Task: estimate the LDA result for VW3S4Te4 (P3m1, trigonal).
Answer: net moment 0.06 μB/atom

Task: estimate the PET-OMat-S (machine-learned potential) result for Hf4GaN3 (P63/mmc).
Answer: shear modulus (Hill average) 118.1 GPa, Young's modulus (Hill average) 293.4 GPa, elastic constant C11 344.7 GPa, elastic constant C12 117.5 GPa, elastic constant C13 117.9 GPa and elastic constant C33 311.8 GPa

Q: What does PBE+U give for NiNaSbO4 (Imma, orthorhombic)?
A: The lattice constant a is 6.307 Å, the lattice constant b is 6.326 Å and the lattice constant c is 8.956 Å.

Task: estimate the PBE result for HfZrBa2O6 (P4/mmm, tetragonal).
Answer: energy of formation -3.34 eV/atom

Q: What does B3LYP give for AlGaInAs3 (P3m1, trigonal) (-3% (0001) biaxial strain)?
A: The calculated band gap is 1.02 eV.

Task: estimate the LDA result for Bi2Mg2Ba (P-3m1, trigonal).
Answer: lattice constant a 4.811 Å, lattice constant c 8.108 Å, density 6.169 g/cm³ and mean distance to the nearest neighbour 3.041 Å
Experimentally, it has a = 4.86, c = 8.22 Å (diffraction) and a density of 5.95 g/cm³ (Al2CaSi2 type, X-ray density).

Q: What does CHGNet 0.3.0 (machine-learned potential) give for GeCdZn4O6 (R3)?
A: The lowest optical phonon at the zone centre (negative if imaginary) is 53.60 cm⁻¹.

Task: estimate the LDA result for CaZn3O4 (I-42m) (+0.5% uniaxial strain along [100]).
Answer: hole mass (harmonic mean over directions) 1.084 m_e, energy relative to the unstrained cell 0.048 meV/atom and uniaxial stress, positive in tension 0.242 GPa

Q: What does PBEsol give for BiThSe (P4/nmm, tetragonal) (keeping the ThSbSe lattice)?
A: The mean distance to the nearest neighbour is 2.954 Å and the mean distance from the Bi site to its 8 nearest neighbours is 3.170 Å.

Task: estimate the PBE result for Sn3SiC4 (P-43m).
Answer: lowest optical phonon at the zone centre (negative if imaginary) 138.3 cm⁻¹, mean electronic relative permittivity 9.490, long-wavelength refractive index (mean over directions) 3.081 and birefringence (extraordinary less ordinary index) 0.000

Task: estimate the TPSS result for Bi (Pmma) (remark: doubtful: it relaxed to a cell whose proportions differ from the given one's by over 8%).
Answer: calculated band gap 0.00 eV
In the lab, Bi (phase not stated) shows a band gap of 0.8 eV (monolayer, planar honeycomb bonded to SiC(0001), topologically nontrivial gap).

Q: What does MACE-MPA-0 (machine-learned potential) give for FeCoNi2 (Pmm2) (+1.2% biaxial strain in the (100) plane)?
A: The energy relative to the unstrained cell is 2.276 meV/atom and the mean in-plane stress, positive in tension is 2.631 GPa.

Task: estimate the LDA result for TiZrLa2O7 (Cmc21, orthorhombic) (-2% axial strain in the [100] direction).
Answer: calculated band gap 3.19 eV

Task: estimate the PBE0@PBE result for a 2D slab of GeSb2SeTe3.
Answer: calculated smallest direct gap 1.268 eV

Task: estimate the PBEsol result for SnCdSiGeO7 (P1, triclinic) (+1.2% axial strain in the [010] direction) (remark: doubtful).
Answer: hole mass (harmonic mean over directions) 2.322 m_e

Q: What does PBEsol give for NbYO4 (P21/c, monoclinic)?
A: The volume is 13.0 Å³/atom.
Experiment gives NbYO4 (C2/c) a volume of 12.36 Å³/atom (diffraction).

Q: What does SevenNet-0+D3(BJ) (machine-learned potential) give for Sb2SSeI2 (Pmn21, orthorhombic)?
A: The shear modulus (Hill average) is 7.88 GPa, the Young's modulus (Hill average) is 20.99 GPa and the Poisson's ratio (Hill average) is 0.331.

Q: What does r2SCAN give for TaZrN2 (P-6m2, hexagonal) (remark: doubtful: it includes the strain energy of another functional's geometry)?
A: The energy of formation is -1.40 eV/atom.

Q: What does HSE06@PBE give for In6P5As (Pmm2)?
A: The calculated band gap is 0.84 eV.

Q: What does revPBE give for WN (P63mc) (remark: doubtful: it includes the strain energy of another functional's geometry)?
A: The energy of formation is 0.05 eV/atom.
In the lab, WN (δ, WC-type, P-6m2) shows a formation enthalpy of -24.5 kJ/mol, or -0.127 eV/atom (298 K).

Task: estimate the rev-vdW-DF2 result for Mo2WS4Se2 (P3m1, trigonal) (+2.25% strain along [1-100], no Poisson relaxation).
Answer: hole mass (harmonic mean over directions) 0.881 m_e, energy relative to the unstrained cell 5.747 meV/atom and uniaxial stress, positive in tension 4.470 GPa

Q: What does r2SCAN give for In3Al3PAs5 (P3m1)?
A: The bulk modulus is 68 GPa.

Task: estimate the mBJ result for Mg4Cd3O7 (Imm2, orthorhombic) (+1% axial strain in the [010] direction).
Answer: mean electron mass 0.40 m_e

Task: estimate the LDA result for NiPt (R-3m) (+2.4% uniaxial strain along [0001]).
Answer: net moment 0.46 μB/atom
As measured, unstrained Ni0.5Pt0.5 (alloy, Fm-3m) has a saturation moment per atom of 0.22 μB (average moment per atom).